{"formula": "Zr5VAu2 intermetallic", "sg": "#115", "xc": "BEEF-vdW", "remark": "not the ground state", "mean atomic volume [Å^3/atom]": 20}
{"formula": "rubidium strontium antimonide RbSrSb", "sg": "#129", "xc": "PET-OMat-S (machine-learned potential)", "mean atomic volume [Å^3/atom]": 47}
{"formula": "Ti4Fe intermetallic", "sg": "#87", "xc": "DFT-PBEsol", "mean atomic volume [Å^3/atom]": 15}
{"formula": "In4GaP4As", "sg": "#119", "case": "at 1 GPa", "xc": "DFT-HSE06", "mean atomic volume [Å^3/atom]": 25}
{"formula": "zinc cadmium mercury oxide Zn2Cd3HgO6", "sg": "#1", "xc": "DFT-HSE06", "mean atomic volume [Å^3/atom]": 15}
{"formula": "rock-salt cadmium selenide", "measured": "CdSe (P63mc): volume 28.05 Å³/atom (diffraction)", "xc": "PBEsol+SOC", "mean atomic volume [Å^3/atom]": 22}
{"formula": "ZnWO4", "sg": "P2/c", "case": "-2% uniaxial strain along [010]", "measured": "unstrained ZnWO4 (P2/c): volume 11.03 Å³/atom (diffraction)", "xc": "r2SCAN+SOC", "mean atomic volume [Å^3/atom]": 11}
{"formula": "La3SbBiAs", "sg": "C2/c", "case": "at 2 GPa", "xc": "HISS+SOC", "mean atomic volume [Å^3/atom]": 33}
{"formula": "tin monosulfide (SnS)", "sg": "#36", "case": "(001) biaxial strain, ε = -4.5%", "measured": "unstrained SnS (Pnma): volume 24.31 Å³/atom (diffraction)", "xc": "rev-vdW-DF2", "mean atomic volume [Å^3/atom]": 24}
{"formula": "mercury(II) chloride (HgCl2)", "sg": "#156", "measured": "HgCl2 (Pnma): volume 27.37 Å³/atom (diffraction)", "xc": "optB88-vdW", "mean atomic volume [Å^3/atom]": 26}
{"formula": "Ag2ZnSiTe4", "sg": "#82", "xc": "PET-OMat-S (machine-learned potential)", "mean atomic volume [Å^3/atom]": 31}
{"formula": "SnZn3Se2Te2", "sg": "Amm2", "xc": "PET-OMAD-S (machine-learned potential)", "mean atomic volume [Å^3/atom]": 27}
{"formula": "MgGeP2", "sg": "I-42d", "xc": "DFT-HSE06", "mean atomic volume [Å^3/atom]": 22}
{"formula": "sodium zinc arsenide NaZnAs", "sg": "#194", "xc": "mBEEF", "mean atomic volume [Å^3/atom]": 22}
{"formula": "cubic perovskite BaNbO3", "sg": "Pm-3m", "measured": "volume 13.18 Å³/atom (diffraction)", "xc": "SCAN", "mean atomic volume [Å^3/atom]": 14}
{"formula": "PbSi3CGe3", "sg": "#25", "xc": "DFT-PBEsol", "mean atomic volume [Å^3/atom]": 20}
{"formula": "AuBPAs", "sg": "#25", "xc": "MS-PBEl", "mean atomic volume [Å^3/atom]": 16}
{"formula": "iron palladium phosphide Fe3PdP", "sg": "#221", "xc": "DFT-r2SCAN", "mean atomic volume [Å^3/atom]": 15}
{"formula": "TiMo3", "sg": "Fm-3m", "xc": "rev-vdW-DF2", "mean atomic volume [Å^3/atom]": 16}
{"formula": "Mg2GeSe4", "sg": "#227", "case": "at 3 GPa", "xc": "PET-MAD-S 1.6 (machine-learned potential)", "mean atomic volume [Å^3/atom]": 22}
{"formula": "beryllium zinc sulfide BeZn2S3", "sg": "#156", "case": "at 1 GPa", "xc": "PBEsol+U+D3(BJ)-ATM", "mean atomic volume [Å^3/atom]": 17}
{"formula": "zinc bromide ZnBr3", "sg": "#5", "xc": "DFT-HSE06", "mean atomic volume [Å^3/atom]": 37}
{"formula": "HfNbRuZn intermetallic", "sg": "#139", "xc": "optB88-vdW", "remark": "doubtful: it relaxed to a cell whose proportions differ from the given one's by over 8%", "mean atomic volume [Å^3/atom]": 17}
{"formula": "Rh5Sn intermetallic", "sg": "#65", "xc": "DFT (LDA)", "mean atomic volume [Å^3/atom]": 14}